DFT results

Q: What does HSE06 hybrid DFT give for Co4Pt5Cu [P4/mmm, tetragonal] (+3% biaxial strain in (001), no Poisson relaxation)?
A: The net magnetization is 1.05 Bohr magnetons per atom.

Task: estimate the DFT-LDA result for Fe3Ni5 [P4/mmm, tetragonal].
Answer: net magnetization 1.34 Bohr magnetons per atom

Q: What does DFT-LDA give for Ag2CoSnS4 [I-4, tetragonal]?
A: The net magnetization is 0.00 Bohr magnetons per atom.

Q: What does rev-vdW-DF2 give for B20 chromium monogermanide ([111] axis strained uniaxially by -1.5%)?
A: The net magnetization is 0.33 Bohr magnetons per atom.

Task: estimate the PBEsol+U+D4 result for Ag2PuCl6 [C2/m].
Answer: net magnetization 0.44 Bohr magnetons per atom

Q: What does optPBE-vdW give for Mn3FeHg2Al2 [Fmmm]?
A: The net magnetization is 1.37 Bohr magnetons per atom.

Q: What does r2SCAN meta-GGA give for VPt3 [Pm-3m]?
A: The net magnetization is 0.33 Bohr magnetons per atom.
When it is measured, the saturation moment per atom is 0.025 μB (4.2 K, high-field magnetization to 150 kOe).

Task: estimate the r2SCAN meta-GGA result for MnCrP2 [P63/mmc, hexagonal].
Answer: net magnetization 0.52 Bohr magnetons per atom

Q: What does r2SCAN meta-GGA give for HfZrTi2Cr2Ru2 [P-4m2, tetragonal] (remark: doubtful)?
A: The net magnetization is 0.44 Bohr magnetons per atom.

Task: estimate the r2SCAN meta-GGA result for MnFe3PdPt5 [Pmm2] (on the lattice of MnFe3PdNi5) (remark: doubtful: it relaxed to a cell whose proportions differ from the given one's by over 8%).
Answer: net magnetization 1.49 Bohr magnetons per atom

Task: estimate the optB88-vdW result for K4NiO4 [C2/m, monoclinic] (ferromagnetic).
Answer: net magnetization 0.22 Bohr magnetons per atom

Q: What does DFT-LDA give for MnRhCoAl [P42/mmc, tetragonal]?
A: The net magnetization is 1.01 Bohr magnetons per atom.

Q: What does rev-vdW-DF2+SOC give for Mo3VS8 [P-6m2, hexagonal] (ε_biax = -1.5% in the (0001) plane)?
A: The net magnetization is 0.05 Bohr magnetons per atom.

Q: What does DFT (PBEsol) give for GdOCl (gadolinium oxychloride) [P4/nmm, tetragonal] ([001] axis strained uniaxially by -1.5%)?
A: The net magnetization is 2.33 Bohr magnetons per atom.

Q: What does HSE06 hybrid DFT give for Mn7PdN2 [P4/mmm] (remark: not the ground state; doubtful)?
A: The net magnetization is 1.26 Bohr magnetons per atom.

Q: What does r2SCAN meta-GGA give for NiCo6Ag [P4/mmm, tetragonal] (at 9 GPa)?
A: The net magnetization is 1.49 Bohr magnetons per atom.

Task: estimate the DFT (PBEsol) result for CrFe3PtNi [Pmm2, orthorhombic] (at 2.5 GPa) (remark: doubtful).
Answer: net magnetization 0.95 Bohr magnetons per atom

Task: estimate the DFT (PBEsol) result for CoPd2Ni9 [P4/mmm].
Answer: net magnetization 0.68 Bohr magnetons per atom

Task: estimate the HSE06 hybrid DFT result for Co5Al7 [Amm2, orthorhombic] (remark: doubtful: the cells may be in different spin or electronic states, so their differences needn't come from the stated change).
Answer: net magnetization 0.49 Bohr magnetons per atom

Q: What does TM give for BaPbUCoO6 [I-4m2, tetragonal]?
A: The net magnetization is 0.10 Bohr magnetons per atom.

Q: What does SOGGA give for Mn2FeAl3 [P4/mmm] (+1% biaxial strain in the (001) plane)?
A: The net magnetization is 0.00 Bohr magnetons per atom.

Task: estimate the HSE06 hybrid DFT result for NbCo2 [P63/mmc].
Answer: net magnetization 1.60 Bohr magnetons per atom

Task: estimate the DFT (PBEsol) result for Fe4Pt3Mn [C2/m].
Answer: net magnetization 1.86 Bohr magnetons per atom

Task: estimate the AM05 result for Cr3WTi2C6 [C2/m, monoclinic].
Answer: net magnetization 0.32 Bohr magnetons per atom